Calculated properties

ReMnBa2Sb4 in I-4m2, uniaxial strain ε = +1.5% along [110] | SevenNet-0 (machine-learned potential) | volume: 30.2 Å³ per atom
Nb4SbAsN2 in Pc | PBEsol | volume: 15.2 Å³ per atom
NbMnP2 in P-3m1, P = 3 GPa | PBE | volume: 14.2 Å³ per atom
orthorhombic ZnSiN2 in Pna21, +1% uniaxial strain along [100] | MACE-MPA-0 (machine-learned potential) | volume: 10.7 Å³ per atom
9R-barium germanate in R-3m | PBEsol | volume: 13.0 Å³ per atom
B1 cadmium sulfide | PBEsol | volume: 19.8 Å³ per atom [expt.: CdS (F-43m): volume = 24.81 Å³/atom (diffraction)]
NbTaLi2S6 in P4/m, P = 6 GPa | PBE | volume: 18.5 Å³ per atom
SnSi4C5 in R3m, biaxial ε∥ = -1.5%, (0001) plane | PBEsol | volume: 11.1 Å³ per atom
Sn2Mo in P6_222 | PBE | volume: 19.9 Å³ per atom
GaTi6Sb in P-6m2, P = 5 GPa | PET-OMat-S (machine-learned potential) | volume: 16.5 Å³ per atom
Li3Cl2Br in P-6m2 | PBE+D3(BJ) | volume: 17.5 Å³ per atom
InS (indium monosulfide) in Pnnm | PBE | volume: 26.1 Å³ per atom [expt.: volume = 23.29 Å³/atom (diffraction)]
Zn6GaAl3O12 in Cm, +2% uniaxial strain along [001] | MACE-MPA-0 (machine-learned potential) | volume: 11.1 Å³ per atom
Ni2LuSi2 in I4/mmm, biaxial ε∥ = -2%, (001) plane | PBEsol | volume: 13.8 Å³ per atom
Sn2SSe in R-3m, -1% biaxial strain in the (10-10) plane | LDA | volume: 24.1 Å³ per atom
WGeSi in I4mm, uniaxial strain ε = -3.6% along [110] | PBE | volume: 14.2 Å³ per atom